| compound | symmetry | case | method | result | experiment |
|---|---|---|---|---|---|
| TiVO4 | Cm | - | PET-OMat-S (machine-learned potential) | energy of mixing from VO2 and TiO2 in the C2/m structure 3.286 meV/atom | - |
| beta-Si3N4 | - | Ce_Si, substituted fraction x = 1/12 | hybrid DFT (HSE06) | theoretical widest gap near the Fermi level 2.835 eV; theoretical gap between filled and empty levels 2.835 eV | undoped Si3N4 (amorphous): band gap 5.0 eV (approximate value) |
| zincblende GaP | F-43m | (110) face, thickness t = 5.8 Å | HSE06@PBE | ionization energy 5.8 eV | ionisation energy 6.01 eV ((110) face) |
| Sr2PdO3 | Immm | - | DFT-PBEsol | volume 15 Å³ per atom | volume 15.05 Å³/atom (diffraction) |